First-principles data

[DFT (r2SCAN)] Ta3Ge4Si2 (space group No. 5), +2.25% [010]/[001] shear strain: calculated E_gap = 0.00 eV
[DFT (PBE)] CoTe2, sheet: calculated E_gap = 0.00 eV
[DFT (PBEsol)] B2NP (space group No. 160) (remark: doubtful: the gap is so narrow that the bands may be crossed or inverted): calculated E_gap = 0.06 eV
[DFT (LDA)] cubic LaAlO3 (space group Pm-3m): calculated E_gap = 3.49 eV [measured: LaAlO3 (amorphous): band gap 5.6 eV]
[DFT (PBE)] NaHZr2O5 (space group Cm), on the lattice of NaHTi2O5: calculated E_gap = 1.95 eV
[HSE06@PBE] GaAl5As6 (space group No. 8): calculated E_gap = 2.06 eV
[AM05] Fe3Co (space group No. 221): calculated E_gap = 0.00 eV
[HSE06@PBE] rutile GeO2 (space group P42/mnm), +1.5% uniaxial strain along [001], other dimensions held: calculated E_gap = 3.13 eV [measured: unstrained GeO2 (rutile, P42/mnm): band gap 4.68 eV]
[mBJ] Zn2SnGeO6 (space group No. 146), -1% [0001] uniaxial strain: calculated E_gap = 3.80 eV
[HSE06@PBE] In2GaP3 (space group No. 156), (0001) biaxial strain, ε∥ = +1.5%, ε⊥ = 0: calculated E_gap = 1.16 eV
[HSE06@PBE] Rb2PbSnCl6 (space group No. 123): calculated E_gap = 1.94 eV
[r2SCAN+D4] AlB3N4 (space group P3m1), -1% biaxial strain in the (11-20) plane: calculated E_gap = 4.12 eV
[DFT (r2SCAN)] Ta3SiC4 (space group No. 215), +3% [001] uniaxial strain, lateral dimensions fixed: calculated E_gap = 0.00 eV
[DFT (PBEsol)] Hf3Mo3Sn2 (space group No. 155): calculated E_gap = 0.00 eV
[DFT (PBEsol)] Heusler MnRu2Si (space group No. 225), biaxially strained by +3% in the (001) plane: calculated E_gap = 0.00 eV
[GW (G0W0 from PBE)] In2PAs (space group No. 115), pressure: 0.5 GPa: calculated E_gap = 0.66 eV
[PBEsol0] LaBiSc2O6 (space group No. 164): calculated E_gap = 3.06 eV
[DFT (LDA)] Ni2AgIn (space group No. 187): calculated E_gap = 0.00 eV
[HSE03] SnSSe, nanosheet, at the lattice parameters of WSSe: calculated E_gap = 0.00 eV
[HSE03] Cd2SeTe (space group R3m), on the lattice of Hg2SeTe: calculated E_gap = 0.89 eV
[PBE0@PBE] CaLaAlO4 (space group No. 107), biaxially strained by +3% in the (110) plane: calculated E_gap = 5.53 eV
[HSE06@PBE] MgZnO2 (space group No. 156), biaxially strained by -2% in the (10-10) plane: calculated E_gap = 3.47 eV [measured: MgZnO2 (alloy, P63mc): band gap 4.5 eV (film)]
[hybrid DFT (HSE06)] CdHgTe2 (space group P-4m2), at 3 GPa: calculated E_gap = 0.81 eV
[DFT (LDA)] Zr3TiO8 (space group P-4m2), at 7.5 GPa: calculated E_gap = 2.30 eV
[DFT (PBEsol)] Li2FeCoP2 (space group No. 115): calculated E_gap = 0.00 eV
[HSE06@PBE] wurtzite AlN (space group P63mc), +0.5% uniaxial strain along [0001]: calculated E_gap = 5.54 eV [measured: unstrained AlN (wurtzite, P63mc): band gap 6.2 eV (298 K)]
[DFT (PBEsol)] MgSnSiO5 (space group No. 38), +2.4% [001] uniaxial strain: calculated E_gap = 2.20 eV
[HSEsol] Pb2ZrSnO6 (space group No. 99): calculated E_gap = 3.39 eV
[GW (G0W0 from PBE)] Li2TaVO6 (space group P4/m): calculated E_gap = 1.60 eV
[GW (G0W0 from PBE)] zinc-blende AlP (space group No. 216), biaxially strained by +1.6% in the (111) plane: calculated E_gap = 2.25 eV [measured: unstrained AlP (zincblende, F-43m): band gap 2.45 eV (298 K, indirect)]
[vdW-DF-cx] Na3LiS4 (space group No. 164), biaxially strained by +2.4% in the (0001) plane: calculated E_gap = 1.45 eV
[DFT (PBEsol)] Ca2Cr2O5 (space group No. 55), biaxially strained by +2% in the (001) plane (remark: not the ground state): calculated E_gap = 0.00 eV